Computed values

We ran HSE06 on CsAuF6 (R-3m) (+1% biaxial strain in the (0001) plane, other dimensions held) (remark: without LO-TO splitting) and found that its highest phonon wavenumber at q = 0 (without LO–TO splitting) is 640 cm⁻¹. Measurements on unstrained CsAuF6 (R-3) find a highest zone-centre phonon of 640 cm⁻¹ (powder, infrared absorption).
We ran PBEsol on SrLa2ZnO5 (I4/mcm) and found that its m$_e$* is 0.84 m0.
We ran LDA on cubic NiCu$_3$ (Pm-3m) (at the lattice parameters of PtCu$_3$) and found that its net magnetic moment μ is 0.0 μB per atom.
When trigonal NaAlTe$_2$ (P-3m1) is calculated with PBEsol, the m$_e$* is 0.32 m0.
We ran PBEsol on orthorhombic Ti$_4$ZnPd (Cmmm) and found that its E$_f$ is -0.3 eV/atom.
When hexagonal V$_4$GaSnC$_2$ (P-6m2) is calculated with r2SCAN+SOC, the atomic volume is 13 A^3/atom.
When rhombohedral Al$_3$B$_2$P$_3$As$_2$ (R3m) (ε$_{biax}$ = -0.75% in the (0001) plane) is calculated with HSE06, the a-axis lattice constant is 3.631 Å, the c lattice constant is 45.97 Å, the density is 3.277 g/cm^3, the mean nearest-neighbour distance is 2.175 Å, the d$_{min}$(As–first shell) is 2.075 Å and the distance from arsenic to the furthest atom in its first coordination sphere is 2.467 Å.
We ran r2SCAN on monoclinic NaLa$_2$TaO$_6$ (P2$_1$/c) (under uniaxial strain of +3% in the [100] direction) and found that its distance from lanthanum to the furthest atom in its first coordination sphere is 2.847 Å and its average transverse strain is -0.945 %.
When rhombohedral Zn$_2$AlBiO$_6$ (R3) is calculated with MACE-MPA-0 (machine-learned potential), the atomic volume is 11 A^3/atom.
When Hf3NbPd2 (P4mm) is calculated with mBEEF, the atomic volume is 18 A^3/atom.
We ran r2SCAN on orthorhombic Ti$_5$Pt$_3$ (Cmmm) and found that its density is 10.86 g/cm^3, its mean nearest-neighbour distance is 2.740 Å, its a-axis lattice constant is 7.839 Å, its b lattice parameter is 8.192 Å, its c lattice constant is 3.929 Å and its average distance from the Ti site to its first coordination shell is 2.812 Å.
We ran MACE-MPA-0 (machine-learned potential) on Ba2RuZnO6 (Fm-3m) (remark: not the ground state) and found that its E$_f$ is -2.0 eV/atom.
When tetragonal YTaAs (I4/mmm) is calculated with optB88-vdW (remark: without LO-TO splitting), the highest phonon wavenumber at q = 0 (without LO–TO splitting) is 216 cm⁻¹.
When AlBN2 (R3m) is calculated with PBEsol, the wavenumber of the lowest-lying optical phonon at the Brillouin zone centre (negative if imaginary) is 152.7 cm⁻¹, the average lattice thermal conductivity at room temperature is 44.01 W/(m K), the phonon thermal conductivity perpendicular to the c-axis at room temperature is 48.76 W/(m K) and the mean phonon thermal conductivity κ$_{ph}$ at room temperature, excluding phonon-isotope scattering is 44.75 W/(m K).
When rhombohedral KBe$_2$BO$_3$F$_2$ (R32) is calculated with r2SCAN+D3(BJ), the wavenumber of the lowest-lying optical phonon at the Brillouin zone centre (negative if imaginary) is 83.91 cm⁻¹, the average electronic part of the relative permittivity is 2.179, the long-wavelength index of refraction (isotropic average) is 1.476 and the birefringence Δn (n$_e$ − n$_o$) is -0.080. Measurements on it find a refractive index of 1.487 (at 400 nm, in the basal plane) and a size of the birefringence of 0.08 (single crystal, at 200 nm).
We ran HSE06+D3(BJ) on monoclinic C$_4$O$_6$ (P2$_1$/c) and found that its wavenumber of the lowest-lying optical phonon at the Brillouin zone centre (negative if imaginary) is -157.6 cm⁻¹.
When monoclinic Y$_2$H$_2$SeS$_3$ (Pm) (uniaxially strained by +1.5% along [010], zero transverse strain) is calculated with PET-OMat-S+D3(BJ) (machine-learned potential) (remark: without LO-TO splitting), the highest phonon wavenumber at q = 0 (without LO–TO splitting) is 2582 cm⁻¹.
When trigonal Ta$_4$V$_2$C$_3$ (P3m1) is calculated with PBEsol, the E$_f$ is -0.6 eV/atom.
We ran r2SCAN on orthorhombic HfZr$_2$O (Cmmm) and found that its density is 8.950 g/cm^3, its mean nearest-neighbour distance is 2.277 Å, its a-axis lattice constant is 4.899 Å, its b lattice parameter is 8.971 Å, its c lattice constant is 3.183 Å and its Zr-site bond length averaged over the 2 nearest neighbours is 2.219 Å.
When HfSnSe2Te2 (P-3m1) (-3.6% uniaxial strain along [0001], other dimensions held) is calculated with rVV10, the wavenumber of the lowest-lying optical phonon at the Brillouin zone centre (negative if imaginary) is 27.65 cm⁻¹.
We ran N12 on hexagonal Ni$_2$Al (P-62m) and found that its atomic volume is 11 A^3/atom.
We ran r2SCAN+rVV10+SOC on tetragonal LaRhSi$_3$ (I4mm) and found that its atomic volume is 18 A^3/atom.
When monoclinic In$_3$N$_2$As (Cm) is calculated with LAK, the N(E) within ~0.4 eV of E$_F$ is 0.058 states/eV per atom.
When tetragonal ordered TaTiGe$_{0.5}$Si$_{0.5}$ (P4mm) (at the lattice parameters of Ta$_2$V$_2$GeSi) is calculated with r2SCAN, the ρλ along the c-axis is 27.04 10⁻¹⁶ Ω m².